AmTaF7 (americium tantalum fluoride) in P21/m by HSE -> computed smallest valence-to-conduction band separation at the same k-point 1.23 eV
PdGeO4 in C2/m by HSE -> computed smallest valence-to-conduction band separation at the same k-point 3.41 eV, computed band gap including spin-orbit coupling 3.12 eV
Hg3CdSe4 in Pmn21 by HSE -> computed smallest valence-to-conduction band separation at the same k-point 0.29 eV, computed band gap including spin-orbit coupling 0.17 eV, computed spin-orbit-corrected direct band-gap energy 0.17 eV
Ag2BeGeS4 in I-4 by GW (G0W0 from r2SCAN) -> computed smallest valence-to-conduction band separation at the same k-point 2.80 eV, Z factor at the valence band edge 0.77, quasi-particle pole strength at the conduction band bottom 0.79, computed band gap including spin-orbit coupling 2.79 eV, computed spin-orbit-corrected direct band-gap energy 2.79 eV
C4H2N3O4Rb in P21/c by r2SCAN+rVV10 -> computed smallest valence-to-conduction band separation at the same k-point 3.86 eV
CaScO(AsO4) in C2/c by HSE -> computed smallest valence-to-conduction band separation at the same k-point 4.85 eV, computed band gap including spin-orbit coupling 4.85 eV
Na4BaHg3F12 (sodium barium mercury fluoride) in Im-3 by HSE -> computed smallest valence-to-conduction band separation at the same k-point 4.07 eV, computed band gap including spin-orbit coupling 3.96 eV, computed spin-orbit-corrected direct band-gap energy 3.98 eV
Na2InMoF8 (sodium indium molybdenum fluoride) in Cmmm by HSE -> computed smallest valence-to-conduction band separation at the same k-point 3.28 eV
RbPN2 in C2/c by HSE -> computed smallest valence-to-conduction band separation at the same k-point 4.64 eV, computed band gap including spin-orbit coupling 4.64 eV
MoBr3 (molybdenum bromide) in P63/mcm by HSE -> computed smallest valence-to-conduction band separation at the same k-point 3.18 eV
C4H16B5NO11 in P1 by r2SCAN+rVV10 -> computed smallest valence-to-conduction band separation at the same k-point 6.02 eV
Na2CaPbF8 (sodium calcium lead fluoride) in Pmmm by HSE -> computed smallest valence-to-conduction band separation at the same k-point 3.11 eV, computed band gap including spin-orbit coupling 3.14 eV, computed spin-orbit-corrected direct band-gap energy 3.14 eV
CsMnRhCl6 (cesium manganese rhodium chloride) in P312 by HSE -> computed smallest valence-to-conduction band separation at the same k-point 3.26 eV
CuPO3 in R-3 by HSE -> computed smallest valence-to-conduction band separation at the same k-point 3.73 eV, computed band gap including spin-orbit coupling 3.58 eV
SrMnOSe in P21/m by HSE -> computed smallest valence-to-conduction band separation at the same k-point 2.97 eV
TeS in P1 by HSE -> computed smallest valence-to-conduction band separation at the same k-point 1.81 eV, computed band gap including spin-orbit coupling 1.32 eV, computed spin-orbit-corrected direct band-gap energy 1.70 eV
C17H15ClO3S in P-1 by r2SCAN+rVV10 -> computed smallest valence-to-conduction band separation at the same k-point 3.52 eV
TmNbO4 (thulium niobium oxide) in C2/c by HSE (remark: 4f levels left out) -> computed smallest valence-to-conduction band separation at the same k-point 5.39 eV
CaSmCuO3Cl in P4/nmm by HSE (remark: 4f levels left out) -> computed smallest valence-to-conduction band separation at the same k-point 3.58 eV
Ba5Au2O8 (barium gold oxide) in I4/mmm by HSE -> computed smallest valence-to-conduction band separation at the same k-point 2.85 eV, computed band gap including spin-orbit coupling 2.86 eV, computed spin-orbit-corrected direct band-gap energy 2.86 eV
LiIn2CrCl6 (lithium indium chromium chloride) in Fm-3m by HSE -> computed smallest valence-to-conduction band separation at the same k-point 2.58 eV
K3Ag(SO4)2 in P-3m1 by HSE -> computed smallest valence-to-conduction band separation at the same k-point 5.71 eV, computed band gap including spin-orbit coupling 5.52 eV
Sr2ScNpO6 (strontium scandium neptunium oxide) in P21/c by r2SCAN+U -> computed smallest valence-to-conduction band separation at the same k-point 1.69 eV, computed band gap including spin-orbit coupling 1.47 eV
TbErI6 in C2 by HSE (remark: 4f levels left out) -> computed smallest valence-to-conduction band separation at the same k-point 3.55 eV, computed band gap including spin-orbit coupling 3.23 eV, computed spin-orbit-corrected direct band-gap energy 3.41 eV
Tl2Np2O7 (thallium neptunium oxide) in C2/m by HSE -> computed smallest valence-to-conduction band separation at the same k-point 2.74 eV
InNpBr4 (indium neptunium bromide) in C2/c by HSE -> computed smallest valence-to-conduction band separation at the same k-point 3.30 eV
C4H9NO3 in P212121 by HSE -> computed smallest valence-to-conduction band separation at the same k-point 7.01 eV, computed band gap including spin-orbit coupling 7.00 eV
TlNbOCl4 in Pbca by HSE -> computed smallest valence-to-conduction band separation at the same k-point 2.94 eV, computed band gap including spin-orbit coupling 2.92 eV, computed spin-orbit-corrected direct band-gap energy 2.92 eV
Ba3SiS5 in I4/mcm by HSE -> computed smallest valence-to-conduction band separation at the same k-point 3.15 eV, computed band gap including spin-orbit coupling 3.15 eV
Y2WO3(SeO3)3 in P-1 by r²SCAN -> computed smallest valence-to-conduction band separation at the same k-point 3.82 eV, computed band gap including spin-orbit coupling 3.73 eV
BaAu2SiSeS3 in P1 by HSE -> computed smallest valence-to-conduction band separation at the same k-point 2.00 eV, computed band gap including spin-orbit coupling 1.56 eV, computed spin-orbit-corrected direct band-gap energy 1.95 eV
LaYS3 (lanthanum yttrium sulfide) in P21/m by HSE -> computed smallest valence-to-conduction band separation at the same k-point 1.54 eV, computed band gap including spin-orbit coupling 1.53 eV [expt.: band gap = 2.0 eV (at an unstated temperature)]